Calculated properties

With GGA-PBEsol, we obtain for Ga4Al3N4P3 in No. 8 a volume of 14.3 Å³/atom. Calculations on B1 BaS with revTPSS yield a volume of 33.0 Å³/atom. As measured, it has a volume of 32.58 Å³/atom (diffraction). Calculations on spinel CdAl2O4 with GGA-PBEsol yield a volume of 10.6 Å³/atom. With PET-OMat-S (machine-learned potential), we obtain for RhNiCu in No. 107 (biaxial ε∥ = -1%, (001) plane) a volume of 12.3 Å³/atom. Calculations on HfSnO4 in No. 65 with GGA-PBE yield a volume of 12.7 Å³/atom. Calculations on Pb2ZrTiO6 in No. 107 (+0.8% axial strain in the [001] direction) with GGA-PBEsol yield a volume of 13.4 Å³/atom. With PET-MAD-S 1.6 (machine-learned potential), we obtain for InGaAlSb3 in No. 156 a volume of 31.1 Å³/atom. With MACE-MPA-0 (machine-learned potential), we obtain for In2Ga3P2As3 in Cm (+1.5% biaxial strain in the (010) plane) a volume of 25.3 Å³/atom. Calculations on hexagonal K3Sb (P = 2 GPa) with PET-OMAD-S (machine-learned potential) yield a volume of 36.7 Å³/atom. As measured, K3Sb (P63/mmc) at ambient pressure has a volume of 42.02 Å³/atom (diffraction). Calculations on 1T-TaSe2 in No. 164 (biaxial ε∥ = -2%, (0001) plane) with PBE+D3(BJ) yield a volume of 20.4 Å³/atom. When unstrained TaSe2 (P63/mmc) is measured, the volume is 21.67 Å³/atom (diffraction). Calculations on Cd3BN3 in P4/mmm (+2% uniaxial strain along [100]) with r2SCAN meta-GGA yield a volume of 13.5 Å³/atom. With GGA-PBEsol, we obtain for BaPbZrNbO6 in No. 99 (P = 5 GPa) a volume of 13.5 Å³/atom. With MACE-MPA-0 (machine-learned potential), we obtain for alpha-Si3N4 (biaxial ε∥ = -1.6%, (10-10) plane) a volume of 10.4 Å³/atom. In experiments on unstrained Si3N4 (P31c), the volume is 10.49 Å³/atom (diffraction). Calculations on GeNbCSn in P3m1 with MACE-MPA-0 (machine-learned potential) yield a volume of 18.5 Å³/atom. With EAM (force field), we obtain for γ-TiCu in No. 129 a volume of 14.8 Å³/atom. As measured, TiCu (P4/nmm) has a volume of 14.22 Å³/atom (diffraction). Calculations on Ga5AlP6 in No. 156 with PET-MAD-S 1.6 (machine-learned potential) yield a volume of 20.3 Å³/atom. Calculations on NaAgH2O2 in No. 28 (biaxial ε∥ = +1.2%, (010) plane) with GGA-PBEsol yield a volume of 10.3 Å³/atom. With GGA-PBE, we obtain for body-centered cubic Na a volume of 37.0 Å³/atom. Experiment gives it a volume of 37.71 Å³/atom (5 K, diffraction). Calculations on CoPdNi2Ge4 in No. 6 (-1.5% axial strain in the [100] direction) with PET-OMat-S (machine-learned potential) yield a volume of 14.2 Å³/atom. Calculations on GeS2 in No. 154 with DFT-LDA yield a volume of 21.6 Å³/atom. Experimentally, GeS2 (I-42d) has a volume of 22.88 Å³/atom (diffraction). With GGA-PBEsol, we obtain for LaAl2Ge2 in No. 164 a volume of 22.0 Å³/atom. As measured, LaAl2Ge2 (P-3m1) has a volume of 22.43 Å³/atom (diffraction). Calculations on In2ScAlN4 in No. 8 (+1% axial strain in the [100] direction) with r2SCAN meta-GGA yield a volume of 14.0 Å³/atom. Calculations on MnTe in No. 225 with DFT-LDA yield a volume of 20.5 Å³/atom. When MnTe (P63/mmc) is measured, the volume is 26.62 Å³/atom (diffraction). Calculations on TiPtNi2Si4 in No. 6 (P = 10 GPa) with PET-OMat-S (machine-learned potential) yield a volume of 13.1 Å³/atom. Calculations on YTi4Cu3O12 in No. 204 (+1.6% axial strain in the [111] direction) with CHGNet 0.3.0 (machine-learned potential) yield a volume of 10.5 Å³/atom. With PET-OMAD-S (machine-learned potential), we obtain for PtNi3Si4 in No. 146 (P = 3 GPa) a volume of 11.8 Å³/atom. Calculations on GeSiO4 in No. 65 (+2% axial strain in the [010] direction) with GGA-PBE yield a volume of 9.0 Å³/atom. Calculations on NiCuZn2 in No. 47 (biaxial ε∥ = +2.4%, (010) plane) with vdW-DF-cx yield a volume of 12.0 Å³/atom. With DFT-LDA, we obtain for TaNbO5 in Pm (at 12 GPa) a volume of 11.5 Å³/atom. Calculations on TiMo2PtTe8 in No. 25 with rev-vdW-DF2 yield a volume of 25.8 Å³/atom. Calculations on alpha-InI3O9 with r2SCAN meta-GGA yield a volume of 16.3 Å³/atom. Measurements on it find a volume of 15.97 Å³/atom (293 K, diffraction). Calculations on SnSi2GeO8 in No. 5 with MACE-MPA-0+D3(BJ) (machine-learned potential) yield a volume of 15.2 Å³/atom.